Computed values

AM05+SOC run on Sr2MnMoO6 (space group I4/m) (remark: doubtful) finished: density of states within about 0.2 eV of the Fermi energy = 0.317 states/eV per atom, largest local magnetic moment (spin contribution) = 2.389 μ_B, magnitude of the largest atomic orbital magnetic moment = 0.037 μ_B [experiment: Sr2MnMoO6 (P21/c): ordered moment = 4.17 μB (for Mn, 1.8 K, neutron powder diffraction)]
DFT-PBEsol run on Co₃Ni₂Cu₂ (space group C2/m) finished: density of states within about 0.2 eV of the Fermi energy = 1.022 states/eV per atom, spin polarisation in the vicinity of the Fermi level = -67.38 %, largest local magnetic moment (spin contribution) = 1.637 μ_B